DFT results

GGA-PBEsol predicts that AlC2ScZn (space group P-4m2, No. 115) has a lattice constant a of 3.655 Å, a cell length c of 4.944 Å, a density of 4.057 g/cc, an average distance from each atom to its closest neighbor of 2.201 Å, a shortest Al–neighbor distance in the first coordination shell of 2.215 Å and a first-shell Al bond distance (max.) of 2.472 Å. GGA-PBEsol predicts that Ru2Co2NiSi10 (space group Cm) has a lattice constant a of 11.79 Å, a unit cell dimension b of 5.795 Å, a cell length c of 8.340 Å, a density of 5.414 g/cc, an average distance from each atom to its closest neighbor of 2.317 Å and a cell angle beta (conventional cell) of 134.8 deg. PBE+U predicts that Mn2TiO5 (space group Cmcm) has a lattice constant a of 3.767 Å, a unit cell dimension b of 10.28 Å and a cell length c of 9.820 Å. PBE+U gives MgNi4O5 (space group P4/mmm) a lattice constant a of 2.990 Å and a cell length c of 21.09 Å. LDA gives In4AlGaN3P3 (space group P3m1) a lattice constant a of 3.684 Å, a cell length c of 36.66 Å, a density of 5.324 g/cc and an average distance from each atom to its closest neighbor of 2.157 Å. GGA-PBE gives hexagonal SZn (+1% biaxial strain parallel to (0001)) a lattice constant a of 3.885 Å, a cell length c of 6.272 Å, a density of 3.948 g/cc, an average distance from each atom to its closest neighbor of 2.366 Å, a shortest Zn–neighbor distance in the first coordination shell of 2.366 Å and a first-shell Zn bond distance (max.) of 2.371 Å. As measured, unstrained SZn (wurtzite 2H, P63mc) has a density of 4.09 g/cm³ (X-ray density). As measured, unstrained SZn (wurtzite, P63mc) has a = 3.82, c = 6.238 Å. GGA-PBEsol predicts that Al2PbS4 (space group Cccm, No. 66) (-2% biaxial strain parallel to (001)) has a lattice constant a of 5.798 Å, a unit cell dimension b of 10.08 Å, a cell length c of 10.51 Å, a density of 4.210 g/cc, an average distance from each atom to its closest neighbor of 2.354 Å and a shortest Al–neighbor distance in the first coordination shell of 2.229 Å. When unstrained Al2PbS4 (tetragonal) is measured, the density is 4.08 g/cm³ (X-ray density). GGA-PBE gives MgO2Zn (space group P3m1, No. 156) (P3m1 chemical order, 50% hetero-pairs) a lattice constant a of 3.300 Å, a cell length c of 15.62 Å, a density of 4.114 g/cc and an average distance from each atom to its closest neighbor of 1.996 Å. GGA-PBEsol predicts that C15 Al2Ca (under an applied pressure of 2 GPa) has a lattice constant a of 7.866 Å, a density of 2.567 g/cc, an average distance from each atom to its closest neighbor of 2.941 Å, a shortest Al–neighbor distance in the first coordination shell of 2.781 Å, a first-shell Al bond distance (max.) of 2.781 Å and a ΔV/V of -3.107 %. In experiments on Al2Ca (Fd-3m) at ambient pressure, the density is 2.405 g/cm³ (X-ray density). In experiments on Al2Ca (MgCu2 type, Fd-3m) at ambient pressure, a = 8.035 Å. PBE+U predicts that KLi7Mn2O6 (space group C2/m, No. 12) has a lattice constant a of 10.44 Å, a unit cell dimension b of 3.557 Å, a cell length c of 10.37 Å and a cell angle beta (conventional cell) of 93.30 deg. GGA-PBE predicts that AlFeLa2O6 (space group P4/mmm, No. 123) (under an applied pressure of 20 GPa) has a lattice constant a of 3.718 Å, a cell length c of 7.479 Å, a density of 7.335 g/cc, an average distance from each atom to its closest neighbor of 2.008 Å, a shortest La–neighbor distance in the first coordination shell of 2.629 Å and a first-shell La bond distance (max.) of 2.641 Å. LDA gives KBaTi2O6 (space group P4/mmm) (+1.6% biaxial strain in the (001) plane) a lattice constant a of 3.974 Å, a cell length c of 7.786 Å, a density of 4.972 g/cc, an average distance from each atom to its closest neighbor of 2.119 Å, a shortest K–neighbor distance in the first coordination shell of 2.789 Å and a first-shell K bond distance (max.) of 2.810 Å. r²SCAN predicts that Ba2O6SrW (space group R-3, No. 148) (under uniaxial strain of -0.5% in the [0001] direction) has a lattice constant a of 6.147 Å, a cell length c of 14.56 Å, a density of 6.713 g/cc, an average distance from each atom to its closest neighbor of 2.138 Å, a shortest Ba–neighbor distance in the first coordination shell of 2.700 Å and a first-shell Ba bond distance (max.) of 3.134 Å. GGA-PBEsol predicts that FeNi6Pt (space group P4/mmm, No. 123) (-0.5% biaxial strain parallel to (110)) has a lattice constant a of 3.547 Å, a cell length c of 7.037 Å, a density of 11.31 g/cc, an average distance from each atom to its closest neighbor of 2.458 Å, a shortest Ni–neighbor distance in the first coordination shell of 2.444 Å and a first-shell Ni bond distance (max.) of 2.553 Å. GGA-PBEsol gives NiPdSi4Ti2 (space group Pm, No. 6) (under uniaxial strain of +3.6% in the [001] direction) a lattice constant a of 4.659 Å, a unit cell dimension b of 3.678 Å, a cell length c of 6.536 Å, a density of 5.537 g/cc, an average distance from each atom to its closest neighbor of 2.408 Å and a shortest Si–neighbor distance in the first coordination shell of 2.393 Å. GGA-PBE gives Pb3S2Te (space group P-3m1, No. 164) a lattice constant a of 4.376 Å, a cell length c of 10.73 Å, a density of 7.586 g/cc and an average distance from each atom to its closest neighbor of 3.060 Å. GGA-PBE predicts that HfO6Zr2 (space group P-3m1, No. 164) has a lattice constant a of 3.608 Å, a cell length c of 8.839 Å, a density of 7.613 g/cc and an average distance from each atom to its closest neighbor of 2.202 Å. GGA-PBEsol gives In2N2Sr3Zr3 (space group P-4m2, No. 115) a lattice constant a of 4.782 Å, a cell length c of 9.572 Å, a density of 6.026 g/cc and an average distance from each atom to its closest neighbor of 2.523 Å. GGA-PBEsol gives O4SZn (space group F-43m, No. 216) (under an applied pressure of 4.5 GPa) a lattice constant a of 7.657 Å, a density of 2.389 g/cc, an average distance from each atom to its closest neighbor of 1.523 Å, a shortest O–neighbor distance in the first coordination shell of 1.456 Å, a first-shell O bond distance (max.) of 1.456 Å and a ΔV/V of -4.962 %. In experiments on O4SZn (Pnma) at ambient pressure, the density is 3.8 g/cm³. GGA-PBE predicts that LaO6Sc2Y (space group P-3m1, No. 164) has a lattice constant a of 3.677 Å, a cell length c of 12.40 Å, a density of 4.732 g/cc and an average distance from each atom to its closest neighbor of 2.129 Å. GGA-PBEsol gives O3TiZn (space group Imma, No. 74) a lattice constant a of 5.463 Å, a unit cell dimension b of 7.395 Å, a cell length c of 4.993 Å, a density of 5.309 g/cc and an average distance from each atom to its closest neighbor of 1.932 Å. Experimentally, O3TiZn (R-3) has a density of 5.12 g/cm³ (298 K). r²SCAN gives LiBO2 (space group P21/c) a lattice constant a of 5.838 Å, a unit cell dimension b of 4.357 Å, a cell length c of 6.367 Å, a density of 2.261 g/cc, an average distance from each atom to its closest neighbor of 1.493 Å and a cell angle beta (conventional cell) of 115.5 deg. Experiment gives LiBO2 (P21/c) a = 5.853, b = 4.346 Å (monoclinic, infinite BO2 chains, single crystal, P2_1/c setting, single-crystal XRD, on the paper's own axes) and a density of 2.18 g/cm³. PBE+U predicts that CrCs3O3 (space group P2_13, No. 198) has a lattice constant a of 9.339 Å. r2SCAN+D3(BJ) gives O2SnZn (space group Pm, No. 6) (under an applied pressure of 4 GPa) a lattice constant a of 4.667 Å, a unit cell dimension b of 3.261 Å, a cell length c of 10.89 Å, a density of 6.508 g/cc, an average distance from each atom to its closest neighbor of 2.045 Å and a shortest Zn–neighbor distance in the first coordination shell of 1.978 Å.